First-principles data

With PBE, we obtain for hexagonal AlWTiC (P-6m2, no. 187) (P-6m2 configuration, 0% heteroatomic pairs) a V/N of 14 Å³ per atom.
With revPBE+D3(BJ), we obtain for tetragonal HgCd2SSe2 (I-4m2, no. 119) a V/N of 27 Å³ per atom.
With PBE0@PBE, we obtain for orthorhombic Nb2O5 (Pmm2, no. 25) a theoretical minimum vertical band gap of 4.609 eV. In experiments on Nb2O5 (orthorhombic T-phase, Pbam), the band gap is 3.42 eV (powder, UV-vis spectroscopy).
Calculations on NaMo6Se8 (R-3) (at 8 GPa) with r2SCAN+rVV10 yield a V/N of 19 Å³ per atom. As measured, NaMo6Se8 (R-3) at ambient pressure has a volume of 20.66 Å³/atom (300 K, diffraction).
Calculations on In2GaN3 (P-3m1) (+0.75% biaxial strain in the (10-10) plane) with PBE0@PBE yield a theoretical electronic band gap of 2.2 eV.
Calculations on zinc-blende SiGe (F-43m, no. 216) (-0.5% isotropic strain within the (001) plane) with r²SCAN yield a theoretical minimum vertical band gap of 2.200 eV.
With PBE+D3(BJ), we obtain for orthorhombic AlB5As6 (Amm2, no. 38) (pressurized to 2 GPa) a maximum first-shell bond length around arsenic of 2.030 angstrom and a dilatation ΔV/V of -6.006 %.
Calculations on hexagonal V4HfC3 (P63/mmc, no. 194) (uniaxial [0001] strain of +2%, laterally clamped) with GFN1-xTB (tight binding) (remark: doubtful: it relaxed to a cell whose proportions differ from the given one's by over 8%) yield an E(ε) − E(0) of 4.170 meV/atom and an axial stress under uniaxial loading (tensile positive) of 5.200 GPa.
Calculations on 1T-HfSe2 (P-3m1) (+1.5% biaxial strain in the (0001) plane) with PBE+D3(BJ) (remark: without LO-TO splitting) yield a highest Γ-point phonon frequency of 213 cm^-1.
Calculations on orthorhombic GeO2 (Ima2, no. 46) with PBEsol yield a V/N of 19 Å³ per atom. In the lab, GeO2 (P42/mnm) shows a volume of 9.20 Å³/atom (diffraction).
With HSE06@PBE, we obtain for Ge2SSe (P21/m) (+3.6% biaxial strain in the (001) plane) a theoretical minimum vertical band gap of 1.726 eV. In experiments on unstrained Ge2SSe (alloy, Pnma), the smallest direct gap is 1.38 eV (polarised absorption and photoreflectance).
Calculations on RbTlV2O6 (Pm) with PBE+U yield a formation energy from the elements of -2.2 eV/atom.
Calculations on cubic HfZrBa2O6 (Fm-3m, no. 225) with MACE-MPA-0 (machine-learned potential) yield a structural energy difference relative to the P4/mmm form of -0.95 meV/atom.
Calculations on hexagonal Co3GdB2 (P6/mmm, no. 191) (uniaxial strain ∥ [0001]: -1.5%) with PBEsol yield a mean density of states in a window of roughly ±0.2 eV centred on EF of 0.554 states/eV per atom, an electron spin polarization in an energy window around EF of -2.64 %, a highest spin magnetic moment among all atomic sites of 6.781 Bohr magnetons and an axial stress under uniaxial loading (tensile positive) of -3.528 GPa.
With HSE06, we obtain for orthorhombic MoWS4 (Pmma, no. 51) (pressurized to 2 GPa) a theoretical electronic band gap of 1.2 eV. When MoWS4 (alloy, P63/mmc) at ambient pressure is measured, the band gap is 1.4 eV (photoluminescence at ambient conditions).
Calculations on cubic MoWO6 (Fm-3m, no. 225) (+2.4% biaxial strain in (001), no Poisson relaxation) with r²SCAN yield an E(ε) − E(0) of 27.83 meV/atom and an average in-plane normal stress (+ tensile, − compressive) of 13.35 GPa.
Calculations on rhombohedral CoCd2MgO4 (R3m, no. 160) with PBEsol (remark: not the ground state) yield a V/N of 14 Å³ per atom.
With PBEsol, we obtain for rhombohedral TiOF (R-3m, no. 166) (+1% isotropic strain within the (0001) plane) a lattice parameter a of 3.482 angstrom, a lattice constant c of 17.07 angstrom, a mass density of 4.606 g cm⁻³, an average nearest-neighbour interatomic distance of 2.084 angstrom, a shortest bond length from O to its first coordination sphere of 2.009 angstrom and a maximum first-shell bond length around oxygen of 2.057 angstrom. Experimentally, unstrained TiOF (rutile, P42/mnm) has a density of 4.22 g/cm³ (X-ray density, X-ray cell).
Calculations on tetragonal ZrAl2CaO6 (P4/mmm, no. 123) with SCAN yield a Debye temperature from elastic constants of 873.2 K.
With revTPSS, we obtain for RuRh (R-3m) (-0.75% biaxial strain in the (11-20) plane) (remark: doubtful: the average over energy may be far from the value at the Fermi level itself, and can even change the other way) a mean density of states in a window of roughly ±0.2 eV centred on EF of 0.992 states/eV per atom.
Calculations on hexagonal Ni7Hf3C2 (P63/mmc, no. 194) with PBE yield a net spin moment of 0.0 Bohr magnetons per atom.
With r²SCAN, we obtain for Rb2K4Fe2O5 (C2/m) a highest spin magnetic moment among all atomic sites of 3.480 Bohr magnetons.
Calculations on orthorhombic SnPbCsI5 (Fmmm, no. 69) with PBE yield a mass density of 5.092 g cm⁻³, an average nearest-neighbour interatomic distance of 3.221 angstrom, a lattice parameter a of 12.95 angstrom, a length of lattice vector b of 12.96 angstrom, a lattice constant c of 17.00 angstrom and a mean first-shell distance ⟨R⟩ for the I site of 3.216 angstrom.
Calculations on tetragonal InBiH6 (I4/mmm, no. 139) with r²SCAN yield a mean density of states in a window of roughly ±0.4 eV centred on EF of 0.103 states/eV per atom.
With PET-OMat-S (machine-learned potential), we obtain for tetragonal PdPtFe6 (P4/mmm, no. 123) a lowest Γ-point phonon frequency excluding acoustic modes (imaginary reported as negative) of 87.95 cm^-1.
Calculations on orthorhombic NiFeCdO4 (Cmcm, no. 63) with PBE+U yield a net spin moment of 0.3 Bohr magnetons per atom.
Calculations on monoclinic Pd2Ir2GeSi3 (Pm, no. 6) with PBEsol yield an average distance from the Ir site to its 10 nearest neighbors of 2.629 angstrom.
With r²SCAN, we obtain for cubic SrF2 (Fm-3m) (-2.25% biaxial strain in the (001) plane, other dimensions held) a theoretical electronic band gap of 7.8 eV.
With PET-MAD-S 1.6 (machine-learned potential), we obtain for orthorhombic Al2LaNaGe2 (Pmm2, no. 25) a formation energy from the elements of -0.4 eV/atom.
With r²SCAN, we obtain for rhombohedral VCu3SeS3 (R3m, no. 160) (+2.25% isotropic strain within the (0001) plane) a lattice parameter a of 7.924 angstrom, a lattice constant c of 9.051 angstrom, a mass density of 4.218 g cm⁻³, an average nearest-neighbour interatomic distance of 2.246 angstrom, a shortest bond length from Cu to its first coordination sphere of 2.272 angstrom and a maximum first-shell bond length around copper of 2.761 angstrom.
With PBE0@PBE, we obtain for rhombohedral Al2SnGeO6 (R3, no. 146) (-1.2% isotropic strain within the (0001) plane) a theoretical minimum vertical band gap of 3.932 eV.
Calculations on B1 CdS with LDA (remark: doubtful) yield a G_VRH of 38.84 GPa, a Hill-averaged Young's modulus of 102.2 GPa, a Poisson's ratio (Voigt–Reuss–Hill average) of 0.316, a longitudinal wave speed cL in a polycrystal of 4.800 km s⁻¹, an isotropic aggregate VS of 2.490 km s⁻¹ and a Debye temperature from elastic constants of 310.1 K. When CdS (P63mc) is measured, the Young's modulus is 42 GPa and the Debye temperature is 215 K (from elastic constants, low-temperature limit, T = 0). When CdS (hexagonal, P63mc) is measured, the shear modulus is 15 GPa (293 K, polycrystal average from single-crystal data) and the Poisson's ratio is 0.38 (polycrystal, 293 K). When CdS (hexagonal, point group 6mm, P63mc) is measured, the longitudinal speed of sound is 4500 m/s (single crystal, extensional mode). When CdS (wurtzite, P63mc) is measured, the transverse speed of sound is 1.84 km/s.